First-principles data

| compound | space group | case | method | remark | result | observed |
|---|---|---|---|---|---|---|
| Ga3NSe3 | P-62m | at 3 GPa | HSE06@PBE | - | calculated band gap 1.10 eV | - |
| GaNi2Nb | #123 | - | DFT (PBE) | - | density of states within about 0.2 eV of the Fermi level 0.728 states/eV per atom; mean Fermi velocity 4.273 10⁵ m/s | - |
| WSnO5 | #6 | biaxially strained by +1.5% in the (010) plane | PET-OMat-S (machine-learned potential) | - | energy relative to the unstrained cell 6.480 meV/atom; mean in-plane stress, positive in tension 4.692 GPa | - |
| Ru2Ta4N3 | #12 | biaxially strained by -0.75% in the (001) plane | MACE-MPA-0 (machine-learned potential) | - | volume 12.6 Å³ per atom | - |
| TaSc3O7 | #20 | - | MACE-MPA-0 (machine-learned potential) | - | volume 12.0 Å³ per atom | - |
| SnIn2CdO6 | #187 | - | MACE-MPA-0 (machine-learned potential) | - | volume 14.4 Å³ per atom | - |
| WP2 | C2/m | +1.6% uniaxial strain along [010] | rev-vdW-DF2 | - | volume 14.9 Å³ per atom | unstrained WP2 (C2/m): volume 14.60 Å³/atom (diffraction) |
| Ta2S5 | I4/mmm | - | DFT (PBE) | - | density 3.595 g/cm³; mean distance to the nearest neighbour 2.334 Å; lattice constant a 6.507 Å; lattice constant c 11.39 Å; mean distance from the Ta site to its 5 nearest neighbours 2.352 Å | - |
| CoNiCu | I4mm | - | EAM (force field) | - | shear modulus (Hill average) 70.79 GPa; Young's modulus (Hill average) 184.6 GPa; elastic constant C11 278.8 GPa; elastic constant C12 64.76 GPa; elastic constant C13 129.8 GPa; elastic constant C33 207.6 GPa | - |
| wurtzite ZnTe | - | biaxially strained by +1.6% in the (0001) plane | DFT (PBE) | - | volume 30.2 Å³ per atom | unstrained ZnTe (P63mc): volume 27.59 Å³/atom (diffraction) |
| ordered Zr0.5Hf0.5O2 | #115 | +3.6% [110] uniaxial strain | PET-OMat-S (machine-learned potential) | - | volume 11.7 Å³ per atom | - |
| TiGeO4 | Cmmm | +1.6% biaxial strain in the (001) plane, other dimensions held | GLLB-SC | - | calculated band gap 3.03 eV | - |
| Pb2TaSnO6 | P4/mmm | - | r2SCAN meta-GGA | - | density of states within about 0.2 eV of the Fermi level 0.288 states/eV per atom | - |
| Hf2SSe3 | P3m1 | - | PET-OMat-S+D3(BJ) (machine-learned potential) | - | elastic constant C44 15.69 GPa; Poisson's ratio (Hill average) 0.216 | - |
| K2ClBr | R-3m | -1% biaxial strain in the (0001) plane | MACE-MPA-0+D3(BJ) (machine-learned potential) | - | energy relative to the unstrained cell 0.510 meV/atom; mean in-plane stress, positive in tension -0.250 GPa | - |
| AlGa2PAs2 | #156 | +2.4% [0001] uniaxial strain | DFT (PBE) | - | lowest optical phonon at the zone centre (negative if imaginary) 61.88 cm⁻¹ | - |
| WMoS3Se | P3m1 | +1.6% biaxial strain in the (0001) plane, other dimensions held | PBE+D3(BJ) | - | mean distance to the nearest neighbour 2.438 Å; shortest distance from W to its first shell of neighbours 2.417 Å; longest distance from W to its first shell of neighbours 2.536 Å | - |
| ordered Sn0.5Si0.5O2 | #5 | - | rSCAN | doubtful: it includes the strain energy of another functional's geometry | formation energy -2.26 eV per atom | - |
| ZnSnPbCl6 | P312 | - | r2SCAN meta-GGA | - | volume 26.6 Å³ per atom | - |
| ordered W0.5Mo0.5SSe | #187 | - | DFT (PBE) | - | mean electron effective mass 0.51 electron masses | - |
| ordered In0.5Al0.5As0.5Sb0.5 | #156 | -3% uniaxial deformation along [11-20], cell otherwise fixed | DFT-LDA | - | mean distance to the nearest neighbour 2.562 Å; shortest distance from As to its first shell of neighbours 2.508 Å; longest distance from As to its first shell of neighbours 2.599 Å | - |
| Bi2VCr | #164 | - | DFT (PBEsol) | - | formation energy 0.41 eV per atom | - |
| InScO3 | #8 | - | DFT (PBEsol) | - | mean electron effective mass 0.33 electron masses | - |
| ordered W0.5Mo0.5Te2 | - | sheet | r2SCAN meta-GGA | - | electron affinity 3.84 eV | - |
| SnPbO3 | #38 | - | HSE06@PBE | - | calculated band gap 2.49 eV | SnPbO3 (Fd-3m): band gap 2.8 eV (powder, UV-vis diffuse reflectance) |
| KMgSb | P4/nmm | -3% biaxial strain in the (110) plane | DFT-LDA | doubtful | static dielectric constant 11.8 | - |
| Hf2Rb2O5 | #123 | - | DFT (PBEsol) | - | elastic constant C33 107.9 GPa; elastic constant C44 38.54 GPa; Poisson's ratio (Hill average) 0.296; longitudinal speed of sound in a polycrystal 4.737 km/s; transverse speed of sound in a polycrystal 2.552 km/s; elastic Debye temperature 335.8 K | - |
| WBiLiO6 | #74 | - | r2SCAN meta-GGA | - | volume 15.8 Å³ per atom | - |
| LaGdV2O6 | P4/mmm | at 4 GPa | r2SCAN meta-GGA | not the ground state; doubtful | net magnetic moment 1.09 μB per atom | - |
| ordered Ta0.5Nb1.5Se3 | #6 | - | PET-OMat-S (machine-learned potential) | - | volume 20.8 Å³ per atom | - |
| LiIn | R-3m | - | PBE+D3 | - | density of states within about 0.2 eV of the Fermi level 0.449 states/eV per atom | - |
| Pt7Li | #225 | - | RPBE | - | density of states within about 0.2 eV of the Fermi level 1.212 states/eV per atom | - |